Calculated properties

InLiCsBr₃ (#11)
functional: r²SCAN+rVV10
electrons per atom (filled shells, Cs 5p): 6.0
band centre from the valence band top (filled shells, Cs 5p): -7.84 eV
electrons per atom (filled shells, In 5s): 1.9
band centre from the valence band top (filled shells, In 5s): -2.23 eV
electrons per atom (filled shells, In 5p): 0.9
electrons per atom (filled shells, Br 4p): 5.6

marcasite ruthenium diphosphide
functional: r²SCAN + spin-orbit coupling
valence spin splitting: 0.00 meV
valence spin splitting coefficient α: 0.00 eV Å
conduction spin splitting: 0.00 meV
conduction spin splitting coefficient α: 0.00 eV Å

hydrogen silsesquioxane (#148)
functional: r²SCAN+rVV10
volume: 12 Å³/atom
observed: volume = 12.79 Å³/atom (100 K, diffraction)

In₃Ti₂Sc₄N₃ (#15)
functional: r²SCAN
electrons per atom (filled shells, Sc 3d): 1.7
band centre from the Fermi level (filled shells, Sc 3d): -2.32 eV
electrons per atom (filled shells, Ti 3d): 2.6
band centre from the Fermi level (filled shells, Ti 3d): -2.09 eV
electrons per atom (filled shells, In 5s): 1.2
band centre from the Fermi level (filled shells, In 5s): -5.37 eV

GaAu₂SrGe (#129)
functional: r²SCAN
states at Fermi level with spin-orbit coupling: 0.41 per eV per atom

Ba₂SbO₂Se₂ (#139)
functional: r²SCAN
quadrupole coupling size (Sb): 221 MHz
highest NQR line (Sb): 66.3 MHz
field gradient Vzz (O): 12.8 ×10²¹ V/m²
field gradient's asymmetry (O): 0.13
quadrupole coupling size (O): 7.95 MHz
highest NQR line (O): 2.38 MHz

Na2BaTiO4 (I-42m)
functional: r²SCAN shifted to the HSE06 gap
refractive index at long wavelengths: 1.81
electronic permittivity: 3.27
refractive index at 589 nm: 1.84
birefringence at long wavelengths: 0.011
birefringence at 589 nm: 0.010
Abbe number: 36

C6H4Ag2AsNO6 (P21)
functional: r²SCAN+rVV10
electrons per atom (filled shells, H 1s): 0.6
band centre from the valence band top (filled shells, H 1s): -7.21 eV